[DFT-r2SCAN] ZrScN₂ [P4/mmm, #123]: cell parameter a = 3.216 Å, unit cell dimension c = 4.539 Å, density = 5.806 g/cm^3, average nearest-neighbor distance ⟨dNN⟩ = 2.270 Å
[DFT-r2SCAN] CsTlRuF6 [F-43m]: cell parameter a = 8.788 Å, density = 5.405 g/cm^3, average nearest-neighbor distance ⟨dNN⟩ = 2.196 Å
[DFT-PBEsol] NpCl3 [P63/m]: cell parameter a = 7.283 Å, unit cell dimension c = 4.194 Å, density = 5.920 g/cm^3, average nearest-neighbor distance ⟨dNN⟩ = 2.849 Å, shortest center-to-vertex distance in the Cl coordination polyhedron = 2.849 Å, largest Cl–ligand distance in the first coordination shell = 2.869 Å; vs experiment: a = 7.42, c = 4.282 Å (hexagonal), density = 5.58 g/cm³
[r2SCAN+rVV10] beta-SnS [Cmcm], +1.6% uniaxial strain along [010]: cell parameter a = 4.059 Å, b = 11.75 Å, unit cell dimension c = 4.063 Å, density = 5.170 g/cm^3, average nearest-neighbor distance ⟨dNN⟩ = 2.580 Å, shortest center-to-vertex distance in the Sn coordination polyhedron = 2.580 Å; vs experiment: unstrained SnS (herzenbergite, Pnma): density = 5.197 g/cm³ (calculated from X-ray cell)
[DFT-HSE06] Ga2Al3AsSb4 [Cm]: cell parameter a = 22.29 Å, b = 4.291 Å, unit cell dimension c = 6.057 Å, density = 4.659 g/cm^3, average nearest-neighbor distance ⟨dNN⟩ = 2.586 Å, ∠(a, c) of the conventional cell = 105.8 °
[DFT-r2SCAN] AgPd₂La₂ [Cmmm, #65], under biaxial strain of -2% in the (001) plane: cell parameter a = 4.123 Å, b = 14.67 Å, unit cell dimension c = 3.974 Å, density = 8.268 g/cm^3, average nearest-neighbor distance ⟨dNN⟩ = 2.846 Å, shortest center-to-vertex distance in the La coordination polyhedron = 2.986 Å
[r2SCAN+D3(BJ)] C₁₀H₆Br₂AgI₄N₂ [P1̄, #2]: cell parameter a = 6.704 Å, b = 8.747 Å, unit cell dimension c = 8.797 Å, density = 3.377 g/cm^3, average nearest-neighbor distance ⟨dNN⟩ = 1.475 Å, shortest center-to-vertex distance in the N coordination polyhedron = 1.331 Å
[DFT-PBE] Fe₁₁TiHf₈ [I4/m, #87]: cell parameter a = 9.745 Å, unit cell dimension c = 6.222 Å
[DFT-r2SCAN] La2NiO4 [Cmce]: cell parameter a = 5.467 Å, b = 12.41 Å, unit cell dimension c = 5.620 Å, density = 6.976 g/cm^3, average nearest-neighbor distance ⟨dNN⟩ = 2.148 Å; vs experiment: a = 5.462, b = 12.561, c = 5.497 Å (diffraction, on the paper's own axes); La2NiO4 (Fmmm): density = 7.02 g/cm³ (powder, 298 K, from literature cell parameters, X-ray density)
[DFT-r2SCAN] gallium(III) arsenate (GaAsO₄) [C222₁, #20]: cell parameter a = 7.043 Å, b = 7.051 Å, unit cell dimension c = 7.171 Å, density = 3.892 g/cm^3, average nearest-neighbor distance ⟨dNN⟩ = 1.717 Å; vs experiment: a = 7.059, b = 7.089, c = 7.098 Å (powder X-ray diffraction, on the paper's own axes); GaAsO4 (hexagonal, P3121): density = 4.2 g/cm³
[DFT-r2SCAN] GaCuBeSe₃ [Cc, #9]: cell parameter a = 6.671 Å, b = 11.55 Å, unit cell dimension c = 6.672 Å, density = 5.195 g/cm^3, average nearest-neighbor distance ⟨dNN⟩ = 2.285 Å, ∠(a, c) of the conventional cell = 109.4 °
[r2SCAN+rVV10] VMoW₂Te₈ [P3m1, #156], under biaxial strain of -0.75% in the (0001) plane: cell parameter a = 3.533 Å, unit cell dimension c = 28.45 Å, density = 8.288 g/cm^3, average nearest-neighbor distance ⟨dNN⟩ = 2.716 Å, shortest center-to-vertex distance in the Mo coordination polyhedron = 2.721 Å, largest Mo–ligand distance in the first coordination shell = 2.722 Å
[DFT-r2SCAN] MoW₄Ta₅ [P4/mmm, #123], uniaxially strained by -3% along [110]: cell parameter a = 3.199 Å, unit cell dimension c = 16.26 Å, density = 17.35 g/cm^3, average nearest-neighbor distance ⟨dNN⟩ = 2.742 Å, shortest center-to-vertex distance in the W coordination polyhedron = 2.744 Å, largest W–ligand distance in the first coordination shell = 2.831 Å
[DFT-r2SCAN] AuPdV [Pmmm, #47], uniaxially strained by +2% along [001]: cell parameter a = 2.811 Å, b = 3.781 Å, unit cell dimension c = 8.513 Å, density = 13.01 g/cm^3, average nearest-neighbor distance ⟨dNN⟩ = 2.721 Å, shortest center-to-vertex distance in the Pd coordination polyhedron = 2.692 Å
[DFT-r2SCAN] In4NP2Sb [P3m1], P3m1 order with 20% unlike pairs: cell parameter a = 4.099 Å, unit cell dimension c = 13.79 Å, density = 5.434 g/cm^3, average nearest-neighbor distance ⟨dNN⟩ = 2.453 Å
[DFT-r2SCAN] SnSiO4 [P312]: cell parameter a = 5.299 Å, unit cell dimension c = 19.17 Å, density = 3.003 g/cm^3, average nearest-neighbor distance ⟨dNN⟩ = 1.756 Å, shortest center-to-vertex distance in the Si coordination polyhedron = 1.603 Å, largest Si–ligand distance in the first coordination shell = 1.616 Å
[DFT-r2SCAN] Ni₁₅CoFe₄ [P4/mmm, #123], external pressure of 12 GPa: cell parameter a = 3.448 Å, density = 9.398 g/cm^3, average nearest-neighbor distance ⟨dNN⟩ = 2.438 Å, largest Ni–ligand distance in the first coordination shell = 2.444 Å, ΔV/V0 = -5.011 %
[DFT-r2SCAN] Nb₉Ti [P4/mmm, #123]: cell parameter a = 3.299 Å, unit cell dimension c = 16.42 Å, density = 8.215 g/cm^3, average nearest-neighbor distance ⟨dNN⟩ = 2.843 Å
[DFT-PBEsol] Na₉NTe₃ [Pm3̄m, #221]: cell parameter a = 6.912 Å, density = 3.036 g/cm^3, average nearest-neighbor distance ⟨dNN⟩ = 2.750 Å
[DFT-r2SCAN] Al₉NbTi₂ [C2/m, #12]: cell parameter a = 9.393 Å, b = 3.820 Å, unit cell dimension c = 11.47 Å, density = 3.813 g/cm^3, average nearest-neighbor distance ⟨dNN⟩ = 2.699 Å, ∠(a, c) of the conventional cell = 114.1 °
[DFT-r2SCAN] Rb4Al5In [Imm2], +2% biaxial strain in the (001) plane: cell parameter a = 6.539 Å, b = 16.20 Å, unit cell dimension c = 6.510 Å, density = 2.850 g/cm^3, average nearest-neighbor distance ⟨dNN⟩ = 3.076 Å, shortest center-to-vertex distance in the In coordination polyhedron = 2.719 Å
[DFT-r2SCAN] high-temperature WLa₂O₆: cell parameter a = 16.58 Å, b = 8.889 Å, unit cell dimension c = 5.529 Å, density = 6.818 g/cm^3, average nearest-neighbor distance ⟨dNN⟩ = 2.025 Å, shortest center-to-vertex distance in the O coordination polyhedron = 1.771 Å; vs experiment: a = 16.555, b = 8.886, c = 5.521 Å (298 K, diffraction, on the paper's own axes)
[DFT-r2SCAN] CrTa₁₁ [Cmmm, #65], under biaxial strain of +2.4% in the (001) plane: cell parameter a = 4.745 Å, b = 14.21 Å, unit cell dimension c = 6.378 Å, density = 15.77 g/cm^3, average nearest-neighbor distance ⟨dNN⟩ = 2.806 Å, shortest center-to-vertex distance in the Cr coordination polyhedron = 2.757 Å
[DFT-r2SCAN] Zr5NiZn4 [P4/mmm], +0.8% biaxial strain in the (001) plane: cell parameter a = 3.320 Å, unit cell dimension c = 16.34 Å, density = 7.156 g/cm^3, average nearest-neighbor distance ⟨dNN⟩ = 2.850 Å, shortest center-to-vertex distance in the Ni coordination polyhedron = 2.798 Å, largest Ni–ligand distance in the first coordination shell = 2.798 Å